Simulation summary

[PBEsol] (100)-oriented monoclinic NiRu surface [C2/m], 8.3 Å thick (remark: doubtful: it includes the strain energy of another functional's geometry): surface energy σ = 2.66 J/m2
[PBE] orthorhombic ZrHfLa2O7 [Imma] (remark: doubtful): conduction-band effective mass = 1.07 m₀
[PBEsol] triclinic Ga3In3As4Sb2 [P1], neutral In-on-Ga antisite (next to 3 As and 1 Sb), periodic cell with 24 atoms: mean radial displacement of the defect's first coordination shell (positive outward) = 0.108 Å, maximum atomic displacement in the host lattice = 0.128 Å
[HSE06] SnTiS4, film, in (110) orientation,, ~8 Å thick, indexed on the ordered crystal's axes: E_vac − E_VBM = 6.59 eV
[PBE] monoclinic NiPd2PtSi4 [Pm], neutral Pd vacancy (next to 2 Pd, 2 Pt and 6 Si), relative to the pure elements, supercell of 32 atoms: ΔEf = 2.04 eV
[HSE06] trigonal titanium dioxide [P3221]: theoretical band gap = 5.07 eV [experimental value: TiO2 (anatase, I41/amd): band gap = 3.2 eV (bulk)]
[PBEsol] SiC [P63/mmc], (10-10) surface, 9.9 Å film: surface energy σ = 3.31 J/m2 [experimental value: SiC (hexagonal, P63mc): mean surface energy = 3 J/m²]
[LDA] Zr3TiN4 [P4/mmm], Cl substituting for N (next to 1 Ti and 5 Zr), 1 in 16 (remark: doubtful: it includes the strain energy of another functional's geometry): substitutional energy = 4.57 eV
[PBEsol] (100)-oriented θ-alumina surface, 11.6 Å thick: CBM depth below vacuum = 2.72 eV [experimental value: Al2O3 (amorphous): electron affinity = 3 eV]
[PBEsol] NiAs, (10-10) film, about 9 Å thick, with P for the outermost As: average distance from each atom to its closest neighbor = 2.338 Å, thickness d from the bottommost to the topmost atom = 7.662 Å, shortest interatomic distance between a substituted site and the remainder of the film = 2.301 Å
[HSE06@PBE] La3YO6 [P3m1]: theoretical widest DOS gap near the Fermi level EF = 5.722 eV, theoretical energy gap between occupied and unoccupied states = 5.722 eV
[PBEsol] triclinic Li4H4SeSO10 [P1]: theoretical band gap = 4.39 eV
[PBEsol] (11-20)-oriented rhombohedral perovskite AlBiO3 surface, 5.4 Å thick: CBM depth below vacuum = 2.74 eV
[revPBE+D3(BJ)] trigonal InBPAs [P3m1], Ge on the As site, 1 in every 9 substituted: density of states within about 0.4 eV of the Fermi energy = 0.099 states/eV per atom
[PBEsol] cubic Al3GaN4 [P-43m]: cell length a = 4.407 Å, crystallographic density Dx = 4.011 g/cc, average distance from each atom to its closest neighbor = 1.902 Å, mean separation ⟨d⟩ between gallium and its 4 closest neighbors = 1.948 Å
[PBEsol] (010)-oriented orthorhombic AlTi2Si3 surface [Amm2], 5.4 Å thick: average distance from each atom to its closest neighbor = 2.560 Å, geometric slab thickness excluding atomic radii = 3.934 Å, separation of the closest pair of atoms = 2.469 Å
[LDA] chalcopyrite ZnSnP2 [I-42d], (110) surface, 7.9 Å film: surface energy σ = 0.90 J/m2
[PET-OMat-S (machine-learned potential)] monoclinic Zn5S3Se2 [Cm]: volume = 21.5 Å^3/atom
[revTPSS] MgLiNiIn [I-4m2]: density of states within about 0.4 eV of the Fermi energy = 0.413 states/eV per atom
[PBEsol] (10-10)-oriented hexagonal tantalum nitride surface [P-62m], 12.0 Å thick: work function φ = 4.44 eV [experimental value: TaN (phase not stated): work function = 4.3 eV (film, approximate, gate metal)]
[PET-OMat-S (machine-learned potential)] MgCd5S3Se3 [Pm], neutral Se interstitial, 24-atom cell, from the pure elements: ΔEf = 1.69 eV
[r2SCAN+rVV10] orthorhombic Ag3LiO2 [Ibam]: volume = 13.7 Å^3/atom [experimental value: volume = 14.10 Å³/atom (diffraction)]
[LDA] (100)-oriented monoclinic gallium oxide surface, 17.9 Å thick: E_vac − E_VBM = 7.29 eV
[MACE-MPA-0+D3(BJ) (machine-learned potential)] Al4TeSeSO, two-dimensional structure: enthalpy of formation = -0.92 eV per atom